Simulation summary

When Ag2GeS3 [Cc] is calculated with r2SCAN, the volume is 22.2 Å³/atom. Measurements on Ag2GeS3 (Cmc21) find a volume of 22.06 Å³/atom (diffraction).

We ran PBEsol on CaSnBi2 [P4/mmm] and found that its formation energy is -0.43 eV/atom.

We ran EAM (force field) on CoAlCu2 [P4mm] (remark: doubtful: it relaxed to a cell whose proportions differ from the given one's by over 8%) and found that its volume is 12.8 Å³/atom.

When Sc2Al3BN6 [P3m1] is calculated with PBEsol, the theoretical smallest direct gap is 2.169 eV.

We ran RPBE on Ag2CuO2 [R-3m] and found that its density of states within about 0.2 eV of the Fermi level is 0.812 states/eV per atom.

We ran LDA on Sc2GaAlO6 [P-6m2] (biaxially strained by -1% in the (0001) plane) and found that its theoretical band gap is 3.36 eV.

We ran optB88-vdW on Pt4SiGe3 [Pm] (+3% biaxial strain in (100), no Poisson relaxation) and found that its density of states within about 0.2 eV of the Fermi level is 0.347 states/eV per atom, its energy relative to the unstrained cell is 24.54 meV/atom and its mean in-plane stress, positive in tension is 6.954 GPa.

We ran PBEsol on PdNi3Ge2Si2 [Pm] and found that its volume is 13.2 Å³/atom.